First-principles data

DFT-r2SCAN predicts that WMo₄Si₃ in #140 (shear strain of +1.5% between the [100] and [001] directions) has a reflectivity at 589 nm of 51.01 %, a n at 589 nm of 3.548, an extinction coefficient κ (λ = 589 nm) of 2.878, a n at 193 nm of 2.170 and an extinction coefficient κ (λ = 193 nm) of 2.118.
PET-OMat-S (machine-learned potential) predicts that V₂Te in #12 has a ΔEf of -0.1 eV atom⁻¹.
RPA@r²SCAN predicts that distrontium stannate in #64 (remark: doubtful: it includes the strain energy of another functional's geometry) has a ΔEf of -2.7 eV atom⁻¹.
DFT-r2SCAN predicts that Sc₄AlSiNO₈ in #14 (remark: without LO-TO splitting) has a maximum zone-center phonon frequency (no LO-TO splitting) of 1059 cm-1.
DFT-r2SCAN gives ZnNi₅ in #65 (under uniaxial strain of -1.5% in the [100] direction) a total magnetic moment per atom of 0.4 μB/atom.
PBEsol+D3 gives BaSr₂CaS₄ in #65 (ε_biax = -3% in the (001) plane) a hole eff. mass (directional harmonic avg.) of 0.468 m_e, a ΔE vs. the undeformed cell of 16.87 meV/atom and an average in-plane stress (tensile positive) of -3.575 GPa.
DFT-HSE06 gives SrLu₂HfO₆ in #148 (ε_biax = -1% in the (0001) plane) an atomic volume of 15 Å³ per atom.
HISS predicts that Ta₂Ir₅RuAl₄ in #139 has a density of electronic states g(E) within roughly 0.4 eV on either side of the Fermi level of 0.276 states/eV per atom.
DFT-r2SCAN predicts that Pb₄Zn₂S₃Te₃ in #156 (pressure: 3 GPa) has a calculated lowest direct bandgap of 0.962 eV.
DFT-HSE06 predicts that RuSi₂ in #123 has a calculated band gap of 0.0 eV.
As measured, Mo0.5W0.5C (alloy, P-6m2) has a bulk modulus of 399.9 GPa (in situ high-pressure XRD). HSEsol predicts that ordered Mo₀.₅W₀.₅C in #187 has a bulk modulus K of 423 GPa.
MACE-MPA-0 (machine-learned potential) gives VGaO₃ in #194 a polycrystalline shear modulus in the Voigt-Reuss-Hill approximation of 70.44 GPa, an isotropic Young's modulus in the Voigt–Reuss–Hill (VRH) scheme of 186.7 GPa, an elastic tensor component C11 of 282.7 GPa, an elastic tensor component C12 of 178.1 GPa, an elastic tensor component C13 of 114.4 GPa and an elastic tensor component C33 of 242.9 GPa.